Computed values

* rock-salt NiO: HSE06 hybrid DFT spin magnetic moment of Ni 1.68 μB [observed: ordered moment = 2 μB (for Ni, bulk)]
* BaAl4Se7 (Pc): HSE06 hybrid DFT volume per atom 26.9 A^3/atom [observed: volume = 25.32 Å³/atom (93 K, diffraction)]